r²SCAN+rVV10 predicts that atomic O adsorbed on β-Si3N4(0001) with 6.0 Si-H and 6.0 NH per nm² (coverage of 0.67 nm⁻²) (remark: at best metastable, as a reacted form is lower in r2SCAN+rVV10; a bond of the surface opens) has a shortest bond from adsorbate O to surface Si of 1.66 Å and a shortest bond from adsorbate O to surface N of 1.46 Å. rev-vdW-DF2 gives atomic Al adlayer on Mo(110) (1.12 nm² surface supercell) (remark: not checked against measurements) a mean formation energy per adsorbate (0.9 per nm², against Al(s)) of -0.53 eV, a mean formation energy per adsorbate (10.7 per nm², against Al(s)) of -0.89 eV, a mean formation energy per adsorbate (12.5 per nm², against Al(s)) of -0.86 eV and a mean formation energy per adsorbate (14.3 per nm², against Al(s)) of -0.83 eV. DFT-LDA gives SrTiO3 perovskite with 2 La on Sr sites and 1 strontium vacancy per 8 f.u. (lowest-energy configuration found, zero stress, space group P-4m2, pseudocubic axes with a ≤ b ≤ c) (remark: the same calculation in r2SCAN+rVV10 missed its lab check; omits the quantum motion that keeps real SrTiO3 non-polar) a soft-mode frequency along a of 42 cm-1, a soft-mode frequency along b of 42 cm-1, a soft-mode frequency along c of 50 cm-1, a soft-mode share of the ionic permittivity along a of 0.10, a soft-mode share of the ionic permittivity along b of 0.10 and a soft-mode share of the ionic permittivity along c of 0.21. LC-ωPBE-D3(BJ)/SMD//B3LYP-D4 gives the aqueous cleavage of the Si-O bond of Si(OPO(OH)2)(OSiH3)2-OSiH3 (a cluster model of SiO2) by water (3 additional explicit water molecules, pure water, associative mechanism) (remark: this method missed its lab check; the change with temperature is unreliable) a log10 of the Eyring rate per bond in s⁻¹ (80 °C, in pure water) of 3.1 and a log10 of the Eyring rate per bond in s⁻¹ (160 °C, in pure water) of 4.5. r²SCAN on r²SCAN+rVV10 geometries gives the reaction Si-H + HF → Si-F + H2 of one molecule with one Si-H bond in hydrogenated amorphous silicon, with 10% H (modelled as H12Si108) (mean over 3 typical bonds) (remark: barely checked against measurements; a learned potential made the glass; probably about 0.2 eV too low, to judge by coupled cluster on molecules) an activation barrier (from the molecule's lowest state beside the bond) of 1.39 eV. GGA-PBEsol predicts that Sr-alloyed rock-salt MgO containing 8 Sr in place of Mg per 16 formula units (one special quasirandom structure, stress-free geometry, space group P1, pseudocubic a ≤ b ≤ c, mechanically clamped single domain at 0 K) (remark: the same calculation in r2SCAN+rVV10 missed its lab check; r2SCAN+rVV10 misses the rise in permittivity seen in real (Be,Mg)O films) has a lowest principal static permittivity of 12.9, a middle principal static permittivity of 14.9 and a highest principal static permittivity of 16.6. r²SCAN predicts that one impact of a neutral 15 eV He atom on bare (100) face of W (incident along the normal, on a line that passes 0.55 Å from W at the top and 1.49 Å from W 1.5 Å below the top, slab at 0 K, at the moment of the greatest force on the projectile) (remark: not checked against measurements; one trajectory, not a mean) has a potential energy (relative to the slab at rest and the projectile far away) of 11.92 eV. PBE0-D3(BJ)//ωB97X-D3(BJ) gives Mg(O2CH)(g) dissociating to Mg(g) and O2CH(g) (remark: not checked against measurements) a bond dissociation energy at 0 K of 3.63 eV. ωB97M-V without VV10//ωB97X-D3(BJ) gives gaseous Ag(PF3) (name: (trifluorophosphine)silver) a dipole moment of 1.03 D. harmonic transition-state theory on RPBE//rev-vdW-DF2 gives Al(CH3)2Cl(ads) → Al(CH3)2(ads) + Cl(ads) on Al-terminated γ-TiAl(110) a log10 of the forward rate constant in s⁻¹ (200 °C) of 10.4, a log10 of the forward rate constant in s⁻¹ (300 °C) of 10.8, a log10 of the forward rate constant in s⁻¹ (400 °C) of 11.1 and a log10 of the reaction probability per collision from the gas (300 °C) of -3.3. GGA-PBEsol predicts that the band of the N-H stretch of weakly hydrogen-bonded NH bonded to three Al (one mode per cell) at the reacting site after the step N-H* + HfCl4 → N-HfCl3* + HCl on AlN(10-10) with all Al on-top sites singly occupied by NH2 and all N on-top sites by H (0.9 nm² supercell) (remark: the product may have lower forms) has a mean length of the stretching bonds of 1.040 Å. r²SCAN+rVV10 predicts that pseudomorphic Fe on clean Ti-terminated TiN(111) has a lower principal misfit strain (positive if stretched) (against its own bcc (110)) of 4.6 %, a higher principal misfit strain (positive if stretched) (against its own bcc (110)) of 28.1 % and a biaxial misfit strain (positive if stretched) (against fcc (111) at the same volume per atom) of 17.4 %. rev-vdW-DF2 gives tricarbonyl(2,3-dimethylbutadiene)ruthenium adsorbed on bare RuAl(110) (coverage 1.00 per nm², reacted: split into RuC8H10O2 (on Al and Ru) and CO (on Ru), 1 Ru-C bond opened) (remark: the same calculation in r2SCAN+rVV10 missed its lab check; other products may be lower) a reactive adsorption energy from the gas (negative if exothermic) of -4.10 eV. B3LYP-D4/C-PCM predicts that the third transition state in the aqueous cleavage of the Si-N bond of Si(NHSiH3)(OSiH3)(OH)-NHSiH3 (a cluster model of silicon oxynitride) by acid hydrolysis with H3O⁺ (3 further explicit waters, etchant at 1 mol/L, associative path; at this point: H transfer) has a Si-N distance (bond to the leaving group) of 2.026 Å and a magnitude of the imaginary frequency of 952 cm-1. HSE06 ΔSCF on r²SCAN geometries predicts that Si on Ga's site next to interstitial O in beta-Ga2O3 (space group C2/m) (charge +1, on the Ga site with 4 O at 1.84 to 1.87 Å and the O site with 3 Ga at 1.84 to 1.94 Å, atom: O with 1 O at 1.44 Å and 2 Ga at 1.93 Å, bonded to the defect's own O) (remark: such values missed their lab check) has a core-level O 1s binding-energy shift (relative to the same site in the perfect crystal) of 2.59 eV and a core-level O 1s binding-energy shift (relative to the mean over O's sites in the perfect crystal) of 2.36 eV. r²SCAN gives the 16 O atoms (those within 4 Å of the defect) at an O vacancy holding two H (charge 0; as two H on metals; the missing O was bonded to 2 In and 2 Zn; nearest metals Zn at 1.9 Å, In at 2.1 Å, In at 2.2 Å, Zn at 3.0 Å and Zn at 3.3 Å) in a-InZnO (In:Zn = 1:2) (remark: not checked against measurements; a learned potential made the glass) a mean initial-state O 1s binding-energy shift (relative to the same atoms without the defect) of -0.03 eV. r²SCAN gives an O atom (bonded to 1 In, 1 Ga and 2 Zn; 2.93 Å from the defect) at an O vacancy holding one H (charge +1; as H on metal; the missing O was bonded to 1 In and 2 Zn; nearest metals Zn at 1.8 Å, In at 2.0 Å, Zn at 3.0 Å, Zn at 3.1 Å and Ga at 3.1 Å) in a-In–Ga–Zn–O with cation ratio In:Ga:Zn = 1:1:4 (remark: such values missed their lab check; a learned potential made the glass; the sign means little, as η is near 1) a quadrupole coupling C_Q of ¹⁷O of -3.33 MHz and a field-gradient asymmetry η of 0.95. ωB97M-V//ωB97X-D3(BJ) predicts that gaseous AlMe2(NEt2) (name: (diethylamido)dimethylaluminium) (remark: not checked against measurements; the ion is at best metastable) has an adiabatic electron affinity of -0.33 eV and an anion vertical detachment energy of 0.35 eV. r²SCAN gives an O atom (neighbours Ga at 1.88 Å (which has 4 O), Ga at 1.92 Å (5 O), Zn at 2.21 Å (5 O), In at 2.31 Å (5 O); 2.72 Å from the defect) at an O vacancy holding two H (charge +1; as H2; the missing O was bonded to 2 In, 1 Ga and 1 Zn; nearest metals Zn at 2.3 Å, In at 2.3 Å, In at 2.5 Å, Ga at 2.5 Å and In at 3.3 Å) in a-In–Ga–Zn–O with cation ratio In:Ga:Zn = 1:2:1 (remark: not checked against measurements; a learned potential made the glass; this form is never the stable one in HSE06) an isotropic ¹⁷O hyperfine coupling of -65.2 MHz, a principal ¹⁷O hyperfine value (smallest in size) of -55.7 MHz, a principal ¹⁷O hyperfine value (middle in size) of -56.3 MHz and a principal ¹⁷O hyperfine value (largest in size) of -83.8 MHz. HSE06 at r²SCAN's lattice gives C on As's site in zinc-blende GaAs (space group F-43m) (charge -1, Td symmetry, local vibrational mode: the only one, 3-fold degenerate) a harmonic wavenumber (64-site cell, one k-point) of 574 cm-1. r²SCAN gives Mg_Al in a-Al2O3 between ruthenium electrodes with (0001) surfaces (2.4 Å from the terminating plane of the electrode at interface 1, local bonding 3 O + 2 Ru, density per area 10.5×10¹³ cm⁻²) (remark: one site in one model; not checked against measurements) a formation energy at the electrode's Fermi level (against hcp Mg and fcc Al) of 0.76 eV. PBE0-D3(BJ) on r²SCAN+rVV10 geometries gives one Cl2 molecule in organosilicate glass (SiCOH) with CH3/Si = 2/3 (Si27C18O45H54 model) (most favorable site in one cell, center to nearest glass atom 2.29 Å before insertion, shortest contact after insertion 2.71 Å for Cl–O) (remark: not checked against measurements; the glass is a bond-switching model; for the intact gas, which may also react with the glass) a solution energy (from the free gas, negative if bound) of -0.41 eV. HSE06+D3(BJ)//r²SCAN+rVV10 predicts that Au_4 adsorbed on F-covered α-cristobalite SiO2(101) (4.9 F/nm²) (without surface reaction) (remark: the same calculation in r2SCAN+rVV10 missed its lab check; the flat form isn't level) has an energy of the heaped or upright form less the flat-lying form of -0.02 eV. PBE0-D3(BJ)//ωB97X-D3(BJ) predicts that gaseous RuCl2(NH2)⁺ (triplet, cation of: amidodichlororuthenium) (remark: the singlet is spin-contaminated, so the true gap is probably about twice this) has an electronic energy of the singlet relative to the triplet of 0.27 eV. r²SCAN+rVV10+SOC gives substitutional Cu on the Sn site in freestanding 1T-SnS2 monolayer (remark: the same atoms are lower as another defect; such values missed their lab check) a transition level above valence band (+2/+1) of -0.35 eV, a transition level below conduction band (+2/+1) of 2.31 eV, a transition level relative to the vacuum level (+2/+1) of -7.46 eV, a transition level above valence band (+1/0) of 0.40 eV, a transition level below conduction band (+1/0) of 1.55 eV and a transition level relative to the vacuum level (+1/0) of -6.71 eV. PBEsol ΔSCF on r²SCAN+rVV10 geometries gives a Cl atom (bonded to W; one of 2 alike) of gaseous dichlorodioxotungsten (WO2Cl2) (free gas-phase molecule) (remark: its lab check passed, but lacked some of these elements) a core-level Cl 2p3/2 binding energy (from the vacuum level, calibrated to one measured line) of 206.88 eV and a core-level Cl 2p3/2 binding-energy shift (relative to Cl bonded to H in gaseous HCl) of -0.51 eV. r²SCAN predicts that Li2PdAl (space group F-43m) has a lattice constant a of 6.0675 Å. In the lab, it shows a = 6.033 Å (diffraction). r²SCAN predicts that Ir (space group Fm-3m) (in shear on (111) along [11-2], other stresses relaxed) has a lowest phonon frequency (over a small supercell's wavevectors without the translations, negative if imaginary, at 7% shear strain) of 2.25 THz and a lowest phonon frequency (over a small supercell's wavevectors without the translations, negative if imaginary, at 10.5% shear strain) of 0.82 THz. r²SCAN+rVV10 gives a single Rh adatom on bare TiN(100) (remark: the program warned about an electronic state) a distance to the nearest N atom (at the easiest hop's saddle) of 2.29 Å, a height above the clean surface's outermost atom (at the easiest hop's saddle) of 1.67 Å, a Bader charge (at the easiest hop's saddle) of -0.27 e and a magnitude of its Hirshfeld spin moment (at the easiest hop's saddle) of 0.00 μB. transition-state theory on ωB97M-V//PBE0-D3(BJ) predicts that the gas-phase reaction SiH2(NMe2)2 + HF → SiH2F(NMe2) + HNMe2 (remark: not checked against measurements; the barrier from the reactants' complex may be much higher) has a log10 of the rate per molecule in s⁻¹ under 100 Pa of the co-reactant (200 °C) of 1.8, a log10 of the rate per molecule in s⁻¹ under 100 Pa of the co-reactant (300 °C) of 1.8 and a log10 of the rate per molecule in s⁻¹ under 100 Pa of the co-reactant (400 °C) of 1.9. r²SCAN predicts that a Ga atom (bonded to 5 O; 2.65 Å from the defect) at an O vacancy holding two H (charge +2; as one H on metal and a hydroxyl; the missing O was bonded to 1 Ga and 2 Zn; nearest metals Ga at 2.1 Å, Zn at 2.2 Å, Zn at 2.5 Å, Zn at 3.3 Å and Ga at 3.9 Å) in low-density non-crystalline InGaZnO4 (mass density 5.53 g/cm³) (remark: not checked against measurements; a learned potential made the glass; without the cell's charged background, about 0.2 eV higher per unit of positive charge; with the core hole its sign may differ) has an initial-state Ga 1s binding-energy shift (relative to its element's mean in the defect-free film) of 0.30 eV and an initial-state Ga 1s binding-energy shift (relative to the same atom without the defect) of 0.28 eV. ωB97M-V//PBE0-D3(BJ) gives the gas-phase reaction NiBr2 + H2 → NiHBr + HBr (remark: not checked against measurements; the saddle lies below the separated products; oxidative addition wasn't searched) an activation enthalpy at 298 K (one step, from separated reactants) of 118.8 kJ/mol, a Gibbs energy of activation at 298 K and 1 bar (one step, from separated reactants) of 141 kJ/mol, a Gibbs energy of activation at 500 K and 1 bar (one step, from separated reactants) of 156 kJ/mol and a Gibbs energy of activation at 700 K and 1 bar (one step, from separated reactants) of 171 kJ/mol.